formula	symmetry	functional	remark	result	measured
Rb2HgO2	I4/mmm	DFT (r2SCAN)	-	average volume per atom 24.4 Å^3/atom	volume 24.20 Å³/atom (diffraction)
BiAl2Se5	P21/c	r2SCAN+rVV10	-	D_calc 4.80 g/cm3; E_compound − E_competing phases 81 meV/atom; cohesive energy 3.62 eV per atom	-
Be4P2S	P42/nmc	r2SCAN+rVV10	-	calculated electronic band gap 1.10 eV	-
CeTiGe2	P4/mmm	DFT (r2SCAN)	-	D_calc 6.47 g/cm3; E_compound − E_competing phases 174 meV/atom; cohesive energy 4.72 eV per atom; Fermi-level density of states 0.84 per eV per atom	-
Hf2NbO6	P2_1/c	hybrid DFT (HSE06)	-	calculated minimum direct band gap 1.32 eV; D_calc 8.88 g/cm3	-
Pd2VF7	P42/mnm	r2SCAN+U	-	D_calc 4.71 g/cm3; E_compound − E_competing phases 112 meV/atom	-
fcc copper	-	DFT (r2SCAN)	-	enthalpy of formation 0.00 eV per atom	-
BeAl2Sn2N4	Pmc2_1	r2SCAN+rVV10	-	magnetic moment per atom 0.00 μB per atom	-
HfZr3O8	P-1	DD-r2SCANH with spin-orbit coupling	-	calculated electronic band gap 6.05 eV	-
CaPb3Se4 (110) surface	Pm-3m	r2SCAN+rVV10	-	surface energy 0.51 J/m^2	-
NbMoO5F	Pm	r2SCAN+rVV10	-	magnetic moment per atom 0.00 μB per atom	-
Th3P2N2	R-3m	DFT (r2SCAN)	-	calculated electronic band gap 0.93 eV	-
calcium magnesium dioxide	Pmmn	AFQMC on cohesion (with the RPA's size correction)	-	AFQMC atomization energy per atom 5.26 eV per atom; correlation fraction of the cohesive energy (E_coh^corr/E_coh) 33 %	-
Sr3BiO5	Pm	DFT (r2SCAN)	-	magnetic moment per atom 0.00 μB per atom	-
CuMoO4	P21	r2SCAN+U	-	D_calc 5.32 g/cm3; E_compound − E_competing phases 80 meV/atom	-
GaAl4N5	I-4	DFT (r2SCAN)	-	D_calc 3.88 g/cm3; E_compound − E_competing phases 20 meV/atom; cohesive energy 5.53 eV per atom	-
K2Ag4Te3	C2/m	r2SCAN+rVV10	-	average volume per atom 28.2 Å^3/atom	-
Lu2Co3Ru	P6_3/mmc	DFT (r2SCAN)	-	D_calc 11.34 g/cm3; E_compound − E_competing phases 14 meV/atom; cohesive energy 5.11 eV per atom; Fermi-level density of states 0.76 per eV per atom	-
LaFe4Si2	R-3m	DFT (r2SCAN)	-	largest site-resolved magnetic moment 2.55 Bohr magnetons; magnetization 0.96 T; abs(P(EF)) 12 %; energy of the lowest non-ferromagnetic order relative to the ferromagnetic state 12 meV per magnetic atom	-
MnMoO4	P-421m	r2SCAN+U	-	E(lowest non-altermagnetic order) − E(lowest altermagnetic order) -98.6 meV per magnetic atom	-
Co2FeRuS5	I-4	r2SCAN+rVV10	-	largest site-resolved magnetic moment 3.15 Bohr magnetons; magnetization 0.06 T; abs(P(EF)) 47 %	-
CuC	Cmcm	r2SCAN+rVV10	-	D_calc 5.95 g/cm3; E_compound − E_competing phases 757 meV/atom; cohesive energy 5.16 eV per atom; Fermi-level density of states 0.34 per eV per atom	CuC (face-centered tetragonal, CaC2-like): density 4.62 g/cm³ (pycnometry)
Co2MnSiO6	P-1	r2SCAN+U	the magnetic order is undecided	magnetic moment per atom 0.30 μB per atom	-
VAsO4	I4_1md	r2SCAN+U	-	largest site-resolved magnetic moment 1.45 Bohr magnetons; magnetization 0.00 T; energy of the lowest non-ferromagnetic order relative to the ferromagnetic state -6 meV per magnetic atom	-